- Mo<sub>2</sub>VN<sub>3</sub> in P-6m2, hexagonal, under biaxial strain of +2.4% in the (11-20) plane: PBEsol cell parameter a 2.838 Å, unit cell dimension c 16.95 Å, ρ 8.164 g/cm3, average nearest-neighbor distance 2.133 Å, shortest Mo nearest-neighbour distance 2.167 Å, first-shell Mo bond distance (max.) 2.197 Å
- Zn<sub>2</sub>Cd<sub>2</sub>S<sub>3</sub>Se in P3m1, trigonal, under biaxial strain of -1.5% in the (0001) plane: PBEsol cell parameter a 3.915 Å, unit cell dimension c 13.41 Å, ρ 4.950 g/cm3, average nearest-neighbor distance 2.398 Å, shortest Zn nearest-neighbour distance 2.310 Å, first-shell Zn bond distance (max.) 2.373 Å
- Pb2FeCoO6 in Fm-3m: LDA cell parameter a 7.509 Å, ρ 9.806 g/cm3, average nearest-neighbor distance 2.033 Å, shortest O nearest-neighbour distance 1.877 Å, first-shell O bond distance (max.) 1.877 Å
- rocksalt CdTe: r²SCAN cell parameter a 6.085 Å, ρ 7.076 g/cm3, average nearest-neighbor distance 3.042 Å, shortest Cd nearest-neighbor distance 3.042 Å; vs measured: CdTe (phase not stated): density = 5.87 g/cm³ (4 K)
- CSi<sub>9</sub> in Cm, monoclinic: r²SCAN cell parameter a 12.23 Å, b-axis lattice constant 3.686 Å, unit cell dimension c 9.070 Å, ρ 2.471 g/cm3, average nearest-neighbor distance 2.178 Å, angle between the a and c axes of the conventional cell 119.5 °
- ordered WSe<sub>1.5</sub>Te<sub>0.5</sub> in P3m1, trigonal, uniaxial [11-20] strain of -1%: rev-vdW-DF2 cell parameter a 3.355 Å, unit cell dimension c 13.37 Å, ρ 9.383 g/cm3, average nearest-neighbor distance 2.577 Å, shortest W nearest-neighbour distance 2.544 Å, first-shell W bond distance (max.) 2.722 Å
- Ga<sub>2</sub>V<sub>2</sub>Rb<sub>2</sub>O<sub>7</sub> in Imm2, orthorhombic: PBE+U cell parameter a 5.986 Å, b-axis lattice constant 8.987 Å, unit cell dimension c 10.43 Å
- ScTaPtZn in P4mm: r²SCAN cell parameter a 3.273 Å, unit cell dimension c 6.387 Å, ρ 11.80 g/cm3, average nearest-neighbor distance 2.787 Å
- Al<sub>7</sub>Fe<sub>3</sub>Ge<sub>3</sub> in P6<sub>3</sub>/mmc, hexagonal: PBE cell parameter a 7.521 Å, unit cell dimension c 7.642 Å
- Ni<sub>3</sub>Co<sub>3</sub>Fe<sub>2</sub> in P-4m2, tetragonal: PBEsol cell parameter a 3.505 Å, unit cell dimension c 6.876 Å, ρ 9.131 g/cm3, average nearest-neighbor distance 2.448 Å, shortest Co nearest-neighbour distance 2.447 Å, first-shell Co bond distance (max.) 2.479 Å
- ordered Ta<sub>0.25</sub>Nb<sub>0.75</sub>N in Pm, monoclinic, uniaxial [010] strain of +1%: PBE cell parameter a 5.631 Å, b-axis lattice constant 3.256 Å, unit cell dimension c 5.719 Å, ρ 8.168 g/cm3, average nearest-neighbor distance 2.053 Å
- ZnNaP in P4/nmm, tetragonal: PBEsol cell parameter a 4.008 Å, unit cell dimension c 6.847 Å, ρ 3.604 g/cm3, average nearest-neighbor distance 2.637 Å, shortest P nearest-neighbour distance 2.474 Å, first-shell P bond distance (max.) 2.474 Å; vs measured: a = 4.066 Å
- TaWMo6 in Pm, -1% biaxial strain in the (001) plane: PBEsol cell parameter a 2.705 Å, b-axis lattice constant 4.414 Å, unit cell dimension c 10.42 Å, ρ 12.60 g/cm3, average nearest-neighbor distance 2.704 Å, shortest Ta nearest-neighbour distance 2.705 Å
- VMoS<sub>2</sub>Se<sub>2</sub> in P3m1, trigonal, under biaxial strain of -3% in the (0001) plane: PBE+D3(BJ) cell parameter a 3.118 Å, unit cell dimension c 12.30 Å, ρ 5.916 g/cm3, average nearest-neighbor distance 2.395 Å, shortest S nearest-neighbour distance 2.314 Å, first-shell S bond distance (max.) 2.384 Å
- defect chalcopyrite HgGa2Se4 in I-4: r²SCAN cell parameter a 5.811 Å, unit cell dimension c 10.85 Å, ρ 5.947 g/cm3, average nearest-neighbor distance 2.460 Å, shortest Ga nearest-neighbour distance 2.423 Å, first-shell Ga bond distance (max.) 2.427 Å; vs measured: a = 5.715, c = 10.78 Å (defect chalcopyrite, 298 K), density = 6.1 g/cm³ (direct experimental density, not x-ray)
- Mo3InSe3 in P63/m, -2% biaxial strain in the (0001) plane: PBEsol cell parameter a 8.570 Å, unit cell dimension c 4.500 Å, ρ 7.421 g/cm3, average nearest-neighbor distance 2.674 Å, shortest Mo nearest-neighbour distance 2.580 Å, first-shell Mo bond distance (max.) 2.720 Å; vs measured: unstrained Mo3InSe3 (P63/m): a = 8.881 Å